{"compound": "PdCo2Mn", "space_group": "P4mm", "system": "at 9 GPa", "method": "AM05", "V/N [Å^3/atom]": 11.7}
{"compound": "SnPdRhHf", "space_group": "F-43m", "method": "HISS", "V/N [Å^3/atom]": 17.0}
{"compound": "Mg4BaGe2Si", "space_group": "P4/mmm", "method": "HSE06", "V/N [Å^3/atom]": 23.3}
{"compound": "rhombohedral aluminum carbide", "space_group": "R-3m", "method": "PBEsol", "V/N [Å^3/atom]": 11.5, "lab value": "volume = 11.42 Å³/atom (diffraction)"}